{"compound": "SrY₂Se₂S₂", "space_group": "P2/m, #10", "system": "(3,3) superlattice", "method": "WC", "remark": "doubtful: it includes the strain energy of another functional's geometry", "E_form [eV per atom]": -2.2}
{"compound": "Cs₂LaScCd₂S₆", "space_group": "C2/m, #12", "system": "(1,1) superlattice", "method": "PBEsol", "photon energy at which the absorption coefficient reaches 10 μm⁻¹ [eV]": 2.766, "optical reflectance for 589 nm light [%]": 21.66, "refractive index at 589 nm": 2.741, "absorption index k at 589 nm": 0.000, "refractive index at 193 nm": 1.986, "absorption index k at 193 nm": 1.601}
{"compound": "CrMnAsP", "space_group": "Pm, #6", "system": "(1,1) superlattice", "method": "PBEsol", "average distance between As and its 8 nearest neighbours [Å]": 2.485, "average distance between P and its 8 nearest neighbours [Å]": 2.473}
{"compound": "Rb₂MnBr₂Cl₂", "space_group": "I4/mmm, #139", "system": "(1,1) superlattice", "method": "PBEsol", "remark": "not the ground state; doubtful", "electron effective mass [m₀]": 1.24}
{"compound": "ordered Zn₀.₅Cd₀.₅Se₀.₂₅Te₀.₇₅", "space_group": "R3m, #160", "system": "(2,2) superlattice", "method": "LDA", "remark": "doubtful: it includes the strain energy of another functional's geometry", "E_form [eV per atom]": -0.3}
{"compound": "CaIrPtSi2", "space_group": "P4/nmm", "method": "r2SCAN+SOC", "DOS within ~0.4 eV of E_F [states/eV per atom]": 0.351}
{"compound": "ordered MoAs₀.₅P₀.₅", "space_group": "Pmm2, #25", "system": "(3,3) superlattice", "method": "MACE-MPA-0 (machine-learned potential)", "volume [Å3/atom]": 15}
{"compound": "Ge4SSe3", "space_group": "Pm", "method": "GW (G0W0@PBEsol)", "calculated band gap E_g [eV]": 1.3, "expt.": "GeS0.25Se0.75 (alloy, Pnma): band gap = 1.27 eV (nanostructure, diffuse reflectance)"}
{"compound": "Cs₃CuAgI", "space_group": "Pmma, #51", "system": "(2,2) superlattice", "method": "HSE06", "remark": "doubtful: the gap is so narrow that the bands may be crossed or inverted", "calculated band gap E_g [eV]": 0.1}
{"compound": "PbZnSeTe", "system": "nanosheet, bilayer, one layer rotated by 180°, Se at the hollow site", "method": "rVV10", "remark": "doubtful", "CBM depth below vacuum [eV]": 4.6}
{"compound": "ordered Zr₀.₅Ti₀.₅SeHBr", "space_group": "R3m, #160", "system": "(2,2) superlattice", "method": "PET-OMAD-S+D3(BJ) (machine-learned potential)", "volume [Å3/atom]": 16}
{"compound": "InGaSSe₂", "system": "nanosheet, two monolayers in the same orientation, selenium above indium", "method": "LAK", "calculated band gap E_g [eV]": 0.0}